First-principles data

Formula, Symmetry, System, experiment, Functional, Remark, Result
tetragonal ScIrCoB2, "I-4m2, No. 119", "neutral Co vacancy, supercell size: 25 atoms, reference: pure elements", -, MACE-MPA-0 (machine-learned potential), -, defect formation enthalpy ΔHf 1.52 eV
TaRhP, Pnma, "(010) surface, 3.7 Å film", -, PBEsol, -, density of states within about 0.2 eV of the Fermi energy 0.705 states/eV per atom
Ru2B3C, Fmm2, -, -, MACE-MPA-0 (machine-learned potential), -, formation energy -0.03 eV/atom
monoclinic As2Te5, "C2/m, No. 12", "neutral As vacancy, 35-atom supercell, As-rich conditions", -, HSE06+D3(BJ), doubtful: it includes the strain energy of another functional's geometry, defect formation enthalpy ΔHf 1.63 eV
hexagonal HfTiSi, "P-62m, No. 189", "(10-10) surface, slab thickness = 12.0 Å", -, HSE06, -, density of states within about 0.2 eV of the Fermi energy 0.567 states/eV per atom
trigonal NaLiBe2As2, "P-3m1, No. 164", "(11-20) surface, slab thickness = 7.6 Å", -, LDA, -, CBM depth below vacuum 3.35 eV
monoclinic HfZrS2Te2, "Cm, No. 8", "freestanding sheet, 1-layer", -, r²SCAN+D3(BJ)-ATM+SOC, -, CBM depth below vacuum 4.95 eV
monoclinic Pt5Ni4, "C2/m, No. 12", -, -, HISS, -, net spin moment 0.69 μB per atom
hexagonal Zr3CuAl3Ge2, "P-62m, No. 189", "neutral Ge vacancy, supercell size: 27 atoms, reference: pure elements", -, PBEsol, -, defect formation enthalpy ΔHf 3.00 eV
Na2AlGaP2H2, Cm, -, -, r2SCAN, -, volume 17.1 Å3/atom
orthorhombic Cr2Pd2AgAu3, "Fmmm, No. 69", -, -, PBEsol, -, "E_mix (ref. CrPdAu2 and CrPdAg2, both P4/mmm) -10.22 meV/atom; νH 0.349; vL (polycrystal) 4.183 km s⁻¹; transverse wave speed cT in a polycrystalline solid 2.014 km s⁻¹; elastic-constant Debye temperature TD 269.8 K"
monoclinic TiMoSi4, "C2/m, No. 12", "(1 1 0) surface, slab thickness = 10.1 Å", -, rev-vdW-DF2, doubtful: it includes the strain energy of another functional's geometry, specific surface energy 1.68 J m-2
MoO3-II, P21/m, "Co substituting for Mo, 1 in 8", -, PBEsol+DMFT, -, largest local d moment surviving at long times in the paramagnet 0.795 Bohr magnetons; maximum equal-time d-shell moment 1.644 Bohr magnetons
trigonal Pt3TeS3Se2, "P3m1, No. 156", -, -, HSE06+D3(BJ), -, density of states within about 0.4 eV of the Fermi energy 0.109 states/eV per atom
trigonal Mn3Se4Te2, "P3m1, No. 156", "neutral Mn vacancy (site 2 of 3), 36-site supercell", -, r²SCAN+rVV10, -, density of states within about 0.4 eV of the Fermi energy 0.401 states/eV per atom; spin polarisation in the vicinity of the Fermi level 56.14 %; total magnetic moment per cell 30.47 Bohr magnetons; max. atomic spin moment ms 3.566 Bohr magnetons
KLi2LuSb2, P-3m1, "(11-20) surface, 11.5 Å film", -, rMS-RPBEl, -, calculated band-gap energy 0.82 eV
Mg3STe2, Imm2, -, -, HSE06, -, calculated band-gap energy 2.81 eV
triclinic Mo2ZnO4, "P-1, No. 2", "neutral Zn vacancy, supercell size: 42 atoms, reference: pure elements", -, r2SCAN, -, defect formation enthalpy ΔHf 0.46 eV
tetragonal dysprosium vanadate, "I4_1/amd, No. 141", -, volume 13.42 Å³/atom (diffraction), PBEsol, -, volume 13.2 Å3/atom
cubic Ti3Sn, "Pm-3m, No. 221", "Sb substitutional on Sn, substituted fraction x = 1/8", -, HSE06, -, density of states within about 0.4 eV of the Fermi energy 0.899 states/eV per atom
cubic MoMn2Al, "Fm-3m, No. 225", "neutral Mn on the Mo site, supercell size: 32 atoms, reference: pure elements", -, PBEsol, -, defect formation enthalpy ΔHf 0.48 eV
tetragonal V7Ru, "I4/mmm, No. 139", "(1 0 0) surface, slab thickness = 4.2 Å", -, vdW-DF2, doubtful: it includes the strain energy of another functional's geometry, specific surface energy 2.26 J m-2
triclinic Ta10Nb3, "P-1, No. 2", "(0 1 0) surface, slab thickness = 10.8 Å", -, PBEsol, -, specific surface energy 2.91 J m-2
tetragonal Hf4CoBi2, "I4/mcm, No. 140", "(1 0 1) surface, slab thickness = 11.5 Å", -, vdW-DF3-opt2, -, workfunction 3.83 eV
cubic Fe5Ge3, "Im-3m, No. 229", -, -, mBEEF, doubtful: it includes the strain energy of another functional's geometry, formation energy 0.01 eV/atom
monoclinic In6Ga2P2As5Te, "Cm, No. 8", near configuration, -, HSE06, -, calculated largest Eg near the Fermi energy 0.281 eV; calculated energy gap between occupied and unoccupied states 0.000 eV
rhombohedral Ca4S3, "R-3m, No. 166", "(11-20) surface, slab thickness = 9.9 Å", -, r2SCAN, -, workfunction 2.38 eV
orthorhombic Sc5As4Se, "Immm, No. 71", "(0 1 0) surface, slab thickness = 10.8 Å", -, PBEsol, -, specific surface energy 0.73 J m-2
hexagonal AuZn5, "P-62m, No. 189", "(10-10) surface, slab thickness = 4.1 Å", -, r2SCAN, -, average distance from each atom to its closest neighbor 2.559 Å; slab thickness between the outermost nuclei 2.644 Å; shortest interatomic contact 2.556 Å
hexagonal Ta3PbS6, "P6_3/mcm, No. 193", "Nb substitutional on Ta (site 1 of 2), substituted fraction x = 1/12", -, rev-vdW-DF2, doubtful: it includes the strain energy of another functional's geometry, substitutional energy -0.18 eV
tetragonal YRhPtSi2, "I-4m2, No. 119", "neutral Rh on the Pt site, supercell size: 25 atoms, reference: pure elements", -, SevenNet-l3i5 (machine-learned potential), -, defect formation enthalpy ΔHf -0.34 eV
orthorhombic SrIrIn2, "Cmcm, No. 63", -, -, PBEsol, -, volume 23.5 Å3/atom